compound	space group	theory	remark	ΔHf [eV per atom]	experimental value
GeSc3SbS7	P3m1, No. 156	rVV10	-	-1.4	-
Ag3CoCr3O8	C2/m, No. 12	PBE+U	-	-1.5	-
ordered HgTe0.5S0.5	Cm, No. 8	DFT-r2SCAN	-	-0.2	-
FeNa5O4	Pmmn, No. 59	PBE+U	-	-1.7	-
SnMgAu2La2	P3m1, No. 156	DFT-PBEsol	doubtful: it includes the strain energy of another functional's geometry	-0.7	-
NbHf2C3	P-3m1, No. 164	DFT-PBE	-	-0.9	-
CrTiCN	R3m, No. 160	r²SCAN+rVV10	not the ground state; doubtful: it includes the strain energy of another functional's geometry	-1.0	-
Nb2Ca4O9	P-3m1, No. 164	DFT-PBE	-	-2.9	-
Cu4SrBaO4	I-4m2, No. 119	DFT-PBEsol	-	-1.4	-
Sr2TiBiO6	P4/mmm	SevenNet-0 (machine-learned potential)	-	-2.4	-
ZrNa2CaS4	Pc, No. 7	SevenNet-l3i5 (machine-learned potential)	-	-1.5	-
MgCd2SeTe2	P3m1, No. 156	r²SCAN+rVV10	doubtful: it includes the strain energy of another functional's geometry	-0.7	-
NbSSe	R3m	DFT-r2SCAN	doubtful: it includes the strain energy of another functional's geometry	-1.1	-
Hf2S3Se	Imm2	rev-vdW-DF2	-	-1.4	-
zinc-blende ZnSe	F-43m	DFT-PBE	-	-0.7	formation enthalpy = -163 kJ/mol (298 K)
InZnEu6	P-6m2, No. 187	DFT-PBEsol	-	-0.2	-
Ru3NbO8	R-3, No. 148	DFT-PBEsol	doubtful: it includes the strain energy of another functional's geometry	-1.4	-
Ir3Ti3GeSi2	P-6, No. 174	MACE-MPA-0 (machine-learned potential)	-	-0.9	-
ordered SnSe0.5Te0.5	P4/mmm, No. 123	r²SCAN+rVV10	-	-0.3	-
CrVBa2O6	P4/mmm, No. 123	DFT-PBEsol	-	-2.6	-
NiTaSi2	Pmn2_1, No. 31	DFT-PBE	-	-0.3	-
Pb2SnCGe2	P3m1, No. 156	PET-OMat-S (machine-learned potential)	-	0.7	-
M'-yttrium orthotantalate	-	DFT-r2SCAN	doubtful: it includes the strain energy of another functional's geometry	-3.6	formation enthalpy = -2067 kJ/mol (M' monoclinic, powder, 298 K, oxide melt solution calorimetry with literature oxide enthalpies)
Al3Ni2Co	P2/m, No. 10	DFT (LDA)	doubtful: it includes the strain energy of another functional's geometry	-0.7	-
PtRuMn6N2	P4/mmm, No. 123	SevenNet-0 (machine-learned potential)	-	-0.2	-
LuGaO3	P63cm	SevenNet-l3i5 (machine-learned potential)	-	-2.8	-
rhombohedral cadmium metastannate	-	DFT-PBE	-	-1.4	-
Sc2AlLaO6	P-3m1, No. 164	DFT-PBE	-	-3.0	-
KLaSn2O6	Pmm2	DFT-r2SCAN	-	-2.4	-
HfGeSi2O8	Pmmm	DFT-PBE	doubtful: it includes the strain energy of another functional's geometry	-2.4	-
W2Ni3Co3	Amm2	DFT-PBEsol	-	-0.1	-
magnesium silicon nitride (MgSiN2)	P3m1, No. 156	PET-OMat-S (machine-learned potential)	-	-0.9	-